Sr$_3$As$_2$F (C2/c) was studied in HSE06, where its calculated least direct gap equals 1.67 eV and its calculated band gap with spin-orbit coupling equals 1.55 eV.

Within HSE06, Mn$_2$(PO$_4$)$_3$ (R$\bar{3}$) is found to have a calculated least direct gap of 0.28 eV.

C$_8$H$_{24}$AlGe$_2$P (P$\bar{1}$) was studied in r2SCAN+rVV10, where its calculated least direct gap equals 4.28 eV.

Within HSE06, C$_{10}$H$_8$F$_3$NO$_3$S (P2$_1$) is found to have a calculated least direct gap of 5.40 eV and a calculated band gap with spin-orbit coupling of 5.33 eV.

MnTa$_4$Se$_8$ (F$\bar{4}$3m) was studied in HSE06, where its calculated least direct gap equals 0.79 eV and its calculated band gap with spin-orbit coupling equals 0.78 eV.

Within HSE06, NaLi3Pa4O12 (Im-3) is found to have a calculated least direct gap of 5.03 eV, a calculated band gap with spin-orbit coupling of 4.52 eV and a calculated least direct gap with spin-orbit coupling of 4.58 eV.

Lu$_2$Ti$_2$O$_7$ (P2$_1$) was studied in HSE06, where its calculated least direct gap equals 4.72 eV and its calculated band gap with spin-orbit coupling equals 4.65 eV.

Sr$_{11}$Ir$_4$O$_{24}$ (I4$_1$/a) was studied in HSE06, where its calculated least direct gap equals 0.74 eV.

Within r2SCAN+U, YVO$_3$ (Imma) is found to have a calculated least direct gap of 1.26 eV. Experimentally, YVO3 (orthorhombic perovskite, G-type spin and C-type orbital order, Pnma) has a band gap of 1.5 eV (single crystal, 10 K, reflectivity with Kramers-Kronig analysis).

Within r²SCAN, HfTiFe$_2$Co$_2$Al$_2$ (P$\bar{4}$m2) is found to have a calculated least direct gap of 0.41 eV and a calculated band gap with spin-orbit coupling of 0.40 eV.

Ti$_2$WO$_6$ (C2/m) was studied in HSE06, where its calculated least direct gap equals 0.21 eV.

Within r2SCAN+rVV10, monoclinic UMn2Tl3Te6 (C2/m) is found to have a calculated least direct gap of 0.31 eV and a calculated band gap with spin-orbit coupling of 0.37 eV.

Within HSE06, Ra2ScNbO6 (Fm-3m) is found to have a calculated least direct gap of 4.25 eV, a calculated band gap with spin-orbit coupling of 4.19 eV and a calculated least direct gap with spin-orbit coupling of 4.19 eV.

Within HSE06, BaTiV2O8 (C2/m) is found to have a calculated least direct gap of 3.93 eV and a calculated band gap with spin-orbit coupling of 3.86 eV.

BiMgVO$_5$ (P2$_1$/c) was studied in HSE06, where its calculated least direct gap equals 4.44 eV, its calculated band gap with spin-orbit coupling equals 4.25 eV and its calculated least direct gap with spin-orbit coupling equals 4.30 eV.

C$_{10}$H$_{22}$MgO$_2$ (C2/c) was studied in HSE06, where its calculated least direct gap equals 4.57 eV and its calculated band gap with spin-orbit coupling equals 4.57 eV.